With r2SCAN, we obtain for a sheet of Cd3Pb2SiCl18 a mean nearest-neighbor separation of 2.469 Å, a geometric thickness (center to center of the outermost atoms) of 3.031 Å, a lattice parameter along the a axis of 11.29 Å and a ⟨d⟩ from the Cd site to its 6 NNs of 2.638 Å.
Calculations on trigonal ordered Ga₀.₅In₀.₅N (P3m1) with GW (G0W0@LDA) yield a computed Eg of 1.00 eV. Measurements on Ga0.5In0.5N (alloy, wurtzite, P63mc) find a band gap of 1.75 eV (film, 295 K, optical absorption).
With PBE, we obtain for orthorhombic PtNiAl₂ (Pmn2₁) (uniaxial strain ε = -1.5% along [010]) a lattice parameter along the a axis of 4.159 Å, a b of 5.140 Å, a lattice constant c of 5.224 Å, a density ρ of 9.151 g/cm^3, a mean nearest-neighbor separation of 2.513 Å and a shortest center-to-vertex distance in the Al coordination polyhedron of 2.480 Å.
Calculations on monoclinic ordered Si₀.₅Ge₂.₅N₄ (Pm) (uniaxial strain ε = +0.75% along [001]) with r2SCAN yield an E(ε) − E(0) of 0.484 meV atom⁻¹ and a uniaxial stress (tension positive) of 1.927 GPa.